Simulation summary

Compound & Symmetry & System & Theory & Remark & Result & observed \\
\hline
L10 CuNi & P4/mmm & - & MACE-MPA-0 (machine-learned potential) & - & volume per atom 11 Å³ per atom & - \\
Ni₂GeSi(010) surface & Pmc2₁ & 16.8 Å thick film & DFT (LDA) & - & average nearest-neighbor distance ⟨d_NN⟩ 2.264 Å; distance between the top and bottom atomic planes of the slab 15.35 Å; shortest interatomic distance 2.194 Å & - \\
In₃AlGa₂N₆ (indium aluminum gallium nitride) & P31m & - & HSEsol & - & calculated VBM–CBM gap 1.6 eV & - \\
BaAlSi (barium aluminum silicide) & P6̄m2 & (112̄0) slab, 10.7 Å thick film & DFT (r2SCAN) & - & average nearest-neighbor distance ⟨d_NN⟩ 2.811 Å; distance between the top and bottom atomic planes of the slab 9.472 Å; shortest interatomic distance 2.432 Å & - \\
Pb₂SSe(100) surface & Pmn2₁ & 8.6 Å thick film & DFT (LDA) & - & calculated VBM–CBM gap 0.9 eV & bulk PbS0.5Se0.5 (alloy, Fm-3m): band gap 0.33 eV (300 K) \\
Sb₄SSe₃Te₂ & Cm & two-dimensional crystal, 2 monolayers & r2SCAN+D3(BJ) & doubtful & m_h* (harmonic average over directions) 0.529 m₀ & - \\
LiZrNbCu intermetallic & Pmm2 & neutral antisite Nb on the Li sublattice (next to 2 Cu, 2 Li, 6 Nb and 1 Zr), 32-atom simulation cell, with respect to the elemental phases & SevenNet-0 (machine-learned potential) & - & formation energy E_f -0.3 eV & - \\
BiSbSe3 & Pnma & (100) surface, 17.4 Å film & PBEsol+D3(BJ) & - & E_vac − E_CBM 4.3 eV & - \\
ZnGaAlO4 & Imma & In substituting for Zn, 1 in 4 & DFT (r2SCAN) & - & cell parameter a 5.821 Å; unit-cell parameter b 5.921 Å; unit-cell parameter c 8.331 Å; average nearest-neighbor distance at the 4-coordinate dopant site 2.086 Å; relative change in volume per atom 3.937 % & - \\
Co₃IrGa₁₂ intermetallic & Amm2 & - & MACE-MPA-0 (machine-learned potential) & - & transverse wave speed c_T in a polycrystalline solid 2.579 km s⁻¹; elastic-constant Debye temperature T_D 338.0 K & - \\
Fe₂CoNi intermetallic & Pmmm & Pt atom occupying a Co lattice site, 25% Pt doping & DFT-PBE & - & DOS within ~0.4 eV of E_F 0.992 states/eV per atom; spin polarization near the Fermi level -49.98 %; total magnetization of the cell 28.67 Bohr magnetons; maximum local spin moment 2.650 Bohr magnetons & - \\
GaAlN2 & P3m1 & neutral Ga interstitial, 36-atom cell & DFT-PBE & - & maximum host-atom displacement 1.119 Å & - \\
MoSeTe & Pmma & - & optB88-vdW & - & calculated largest energy gap near the Fermi level 0.595 eV; calculated energy gap between occupied and unoccupied states 0.595 eV & - \\
Mn₄Se₃Te & Amm2 & two-dimensional crystal, 1L nanosheet & PBE+D3(BJ) & - & formation enthalpy -0.2 eV per atom & - \\
copper(II) bromide & C2/m & two-dimensional crystal, 4 monolayers & PBEsol+D3(BJ) & - & DOS within ~0.2 eV of E_F 0.684 states/eV per atom & - \\
monoclinic KO₃Cl(010) surface & - & 5.6 Å thick film & PBE0@PBE & - & E_vac − E_VBM 8.4 eV & - \\